First-principles data

Compound & Space group & System & expt. & Theory & Remark & Result \\
\hline
tetragonal Hf$_4$RhZn & P4/mmm & - & - & PBEsol & - & bulk modulus K 137 GPa \\
LiTlZrF6 & P312 & -3% biaxial strain in the (0001) plane & - & PBEsol & - & wavenumber of the lowest-lying optical phonon at the Brillouin zone centre (negative if imaginary) 48.88 1/cm; relative permittivity ε$_r$ (electronic contribution, averaged over directions) 2.429; direction-averaged n(0) 1.559; signed birefringence (n$_ε$ − n$_ω$) 0.038 \\
KBrCl2 & R-3m & - & - & PBEsol & - & formation energy per atom -1.12 eV atom⁻¹ \\
cubic MgPtCuIn & F-43m & - & - & SG4 & - & wavenumber of the lowest-lying optical phonon at the Brillouin zone centre (negative if imaginary) 91.91 1/cm \\
rhombohedral gallium(II) sulfide & R-3m & +3.38% shear, axes [1-100] and [0001] & GaS (3-layer polytype, R-3m): band gap = 2.55 eV (film, room-temperature photoluminescence) & PBEsol+D3 & - & calculated direct gap E$_g$,dir 1.497 eV \\
V2CuSi & P4/mmm & on the lattice of V2CuAl & - & LDA & - & calculated band-gap energy 0.00 eV \\
cubic ordered Mn$_3$In$_{0.5}$Ga$_{0.5}$C & Fm-3m & [001] axis strained uniaxially by +2% & - & r2SCAN & without LO-TO splitting & highest optical phonon frequency at Γ 638 1/cm \\
tetragonal InGeS & P4/nmm & - & - & PBEsol & - & calculated band-gap energy 0.00 eV \\
LaRu2In2C & P4/mmm & - & - & r²SCAN-L & - & calculated band-gap energy 0.00 eV \\
monoclinic SnZn$_4$Te$_2$Se$_3$ & Cm & - & - & rev-vdW-DF2 & - & harmonic average of the effective mass of holes over crystal directions 0.680 mₑ \\
tetragonal CuInSn & P4$_2$/mmc & - & - & HSE06 & - & D(E) averaged from about 0.4 eV below to about 0.4 eV above E$_F$ 0.296 states/eV per atom \\
trigonal BaZrSb$_2$O$_8$ & P-3m1 & - & - & r2SCAN & without LO-TO splitting & highest optical phonon frequency at Γ 924 1/cm \\